In experiments on KAg2PS4 (I-42m), the volume is 22.56 Å³/atom (diffraction).
Task: estimate the r2SCAN meta-GGA result for KAg₂PS₄ (space group I-42m).
Answer: volume 23 Å³/atom

Task: estimate the r2SCAN+D4 result for La₄Ir₂Cl (space group R-3m).
Answer: volume 31 Å³/atom

Experiment gives La2Zr2O7 (Fd-3m) a volume of 14.26 Å³/atom (diffraction).
Task: estimate the HSE06 hybrid DFT result for pyrochlore-type lanthanum zirconium oxide.
Answer: volume 14 Å³/atom

Task: estimate the r2SCAN+rVV10 result for (NO₂)NbF₆ (space group Cmmm).
Answer: volume 13 Å³/atom

Task: estimate the r2SCAN meta-GGA result for PbTa₃S₆ (space group P6₃/mcm).
Answer: volume 22 Å³/atom

Task: estimate the r2SCAN meta-GGA result for Ag₈Zn₄In (space group C2/m).
Answer: volume 17 Å³/atom

In the lab, AlBO3 (R-3c) shows a volume of 7.91 Å³/atom (diffraction).
Task: estimate the r2SCAN meta-GGA result for calcite-type aluminium orthoborate.
Answer: volume 8 Å³/atom

Task: estimate the r2SCAN0 result for Cs₂₄Pr₇LuO₂₄ (space group Cm).
Answer: volume 28 Å³/atom

Q: What does r2SCAN+rVV10 give for PrInTe₂ (space group R-3m)?
A: The volume is 36 Å³/atom.

Task: estimate the r2SCAN meta-GGA result for Ag8Os(BC2N2)(BC4N4)7(CN)N (space group P1).
Answer: volume 18 Å³/atom

Task: estimate the rev-vdW-DF2 result for boron monoselenide (space group R-3m).
Answer: volume 16 Å³/atom

Experiment gives TaCo2 (Fd-3m) a volume of 12.59 Å³/atom (diffraction).
Q: What does r2SCAN meta-GGA give for C36 TaCo₂?
A: The volume is 13 Å³/atom.

Task: estimate the r2SCAN meta-GGA result for Hf₄CN (space group Imma).
Answer: volume 16 Å³/atom

Q: What does r2SCAN meta-GGA give for La₂BiO₅ (space group P2₁/c)?
A: The volume is 16 Å³/atom.

In experiments on RbCuO2 (Cmcm), the volume is 19.50 Å³/atom (diffraction).
Task: estimate the HSE06 hybrid DFT result for RbCuO₂ (space group Cmcm).
Answer: volume 20 Å³/atom

Task: estimate the r2SCAN meta-GGA result for Ca₂Ir (space group Fm-3m).
Answer: volume 27 Å³/atom